When GaAl2In3P3As3 (space group Cm) (-3% axial strain in the [001] direction) is calculated with GGA-PBEsol, the lattice parameter a is 7.053 angstrom, the cell parameter along the b axis is 12.40 angstrom, the cell parameter along the c axis is 6.853 angstrom, the mass density is 4.579 g/cm3, the mean nearest-neighbor separation is 2.414 angstrom and the shortest In–neighbor distance in the first coordination shell is 2.513 angstrom.

When TaNb3N4 (tantalum niobium nitride) (space group C2/m) is calculated with GGA-PBE, the DOS within ~0.2 eV of EF is 0.386 states/eV per atom.

When Ga3AlAs4 (gallium aluminum arsenide) (space group P3m1) (+1.2% axial strain in the [0001] direction) is calculated with SevenNet-0+D3(BJ) (machine-learned potential) (remark: without LO-TO splitting), the highest optical phonon frequency at Γ is 308 1/cm.

We ran GGA-PBEsol on TiIn (space group P4/mmm) and found that its DOS within ~0.2 eV of EF is 0.830 states/eV per atom, its mean Fermi velocity ⟨vF⟩ is 3.580 10⁵ m/s, its shear modulus (VRH average) is 62.11 GPa, its Young's modulus (Voigt–Reuss–Hill average) is 156.6 GPa, its elastic modulus C11 is 189.7 GPa and its elastic modulus C12 is 59.92 GPa.

When SnGe4Te5 (space group Cm) (-1.2% axial strain in the [100] direction) is calculated with LDA, the computed band gap Eg is 0.29 eV.

We ran PBE+D3(BJ) on ZrSSe (space group C2/m) and found that its volume is 23.2 Å^3/atom.

We ran MACE-MPA-0+D3(BJ) (machine-learned potential) on BiVC2 (bismuth vanadium carbide) (space group R3m) and found that its lowest zone-center optical phonon frequency (negative if imaginary) is 50.86 1/cm.

When a nanosheet of CuCl2 (copper chloride) (uniaxially strained in-plane by +3%, normal to a shortest lattice vector, remaining dimensions unchanged) is calculated with WC, the maximum atom-resolved spin moment is 0.057 μB.

When the Ti-Ta-Mo compound TiTaMo6 (space group P4/mmm) (pressure: 1.5 GPa) is calculated with GGA-PBE, the computed band gap Eg is 0.00 eV.

We ran GGA-PBEsol on DyTaO4 (space group P2/c) (-3% uniaxial strain along [010], other dimensions held) (remark: not the ground state) and found that its maximum atom-resolved spin moment is 4.844 μB and its stress along the uniaxial loading direction (positive for tension) is -6.923 GPa.

When a nanosheet of BiSbN2F2 is calculated with HSE06+D3(BJ), the computed band gap Eg is 2.88 eV.

We ran rigid-ion Morse (force field) on B1 ZnO ((001)-plane biaxial strain: +0.5%) (remark: without LO-TO splitting) and found that its highest optical phonon frequency at Γ is 347 1/cm. Measurements on unstrained ZnO (P63mc) find a highest zone-centre phonon of 551.7 cm⁻¹ (single crystal, 10 K, inelastic neutron scattering).

When Si2GeO6 (space group C222) (-1% biaxial strain in the (001) plane) is calculated with GLLB-SC, the CBM effective mass is 0.60 m_0.

We ran Stillinger-Weber (force field) on ZnCdSeTe (space group Pmm2) ((001)-plane biaxial strain: -2%) and found that its E_strained − E_unstrained is 5.475 meV atom⁻¹ and its mean in-plane normal stress in the tension-positive convention is -1.622 GPa.

When ScAlN2 (scandium aluminum nitride) (space group P3m1) is calculated with GGA-PBE, the computed minimum direct band gap is 3.213 eV.

We ran GFN1-xTB (tight binding) on β-CuCl and found that its CBM effective mass is 0.40 m_0. As measured, CuCl (F-43m) has an electron mass of 0.41 m_e.

When TiSiN2O (space group Cc) is calculated with r²SCAN (remark: doubtful), the hole eff. mass (directional harmonic avg.) is 2.500 m_0.

When InGa7Se4S4 (space group Cm) is calculated with rev-vdW-DF2, the computed band gap Eg is 0.92 eV.

We ran GLLB-SC on Li6TeO6 (space group R-3) ((0001) in-plane biaxial strain of +3.6%, no out-of-plane cell relaxation) and found that its CBM effective mass is 0.84 m_0.

When Y2Sc2InN5 (yttrium scandium indium nitride) (space group C2/m) is calculated with SCAN, the hole eff. mass (directional harmonic avg.) is 0.581 m_0.

When the Fe-Pt-Au compound Fe6PtAu (space group P4/mmm) is calculated with AM05, the DOS within ~0.2 eV of EF is 1.005 states/eV per atom, the spin polarisation in the vicinity of the Fermi level is -62.76 % and the maximum atom-resolved spin moment is 2.622 μB.

When Sr3Ca3V5O15 (strontium calcium vanadium oxide) (space group P1) is calculated with PBE+U, the volume is 13.4 Å^3/atom.

When Lu2S3 (space group R-3c) is calculated with rSCAN, the hole eff. mass (directional harmonic avg.) is 0.540 m_0.

When VMnAs (space group P4/nmm) (+2.25% biaxial strain in the (100) plane) is calculated with GGA-PBE, the computed band gap Eg is 0.00 eV.

We ran GGA-PBEsol on TaNbMoP3 (tantalum niobium molybdenum phosphide) (space group P3m1) ((0001) in-plane biaxial strain of +2%, no out-of-plane cell relaxation) and found that its DOS within ~0.2 eV of EF is 0.385 states/eV per atom, its E_strained − E_unstrained is 14.96 meV atom⁻¹ and its mean in-plane normal stress in the tension-positive convention is 7.905 GPa.

When KLaSn2O6 (space group P4/mmm) (-1% biaxial strain in the (110) plane) is calculated with PET-OMat-S (machine-learned potential), the volume is 13.7 Å^3/atom.

We ran SevenNet-0 (machine-learned potential) on perovskite AlTi3C (pressure: 6 GPa) and found that its volume is 13.9 Å^3/atom.

We ran GGA-PBE on PtVSSe3 (space group Pm) (remark: doubtful: it includes the strain energy of another functional's geometry) and found that its enthalpy of formation is -0.54 eV/atom.

We ran r²SCAN on Zr4InAlC2 (zirconium indium aluminum carbide) (space group P-6m2) and found that its computed band gap Eg is 0.00 eV.

When PbGeSSe (space group Pmc21) is calculated with LAK (remark: doubtful: it relaxed to a cell whose proportions differ from the given one's by over 8%), the computed minimum direct band gap is 1.579 eV.

We ran GGA-PBE on MAX-phase GaMo2C ((0001)-plane biaxial strain: -0.75%) and found that its computed band gap Eg is 0.00 eV. In the lab, unstrained GaMo2C (MAX phase, P63/mmc) shows a band gap of 0 eV (a metal, no gap).

We ran GGA-PBE on the Ni-Pt compound NiPt (space group R-3m) and found that its volume is 13.6 Å^3/atom.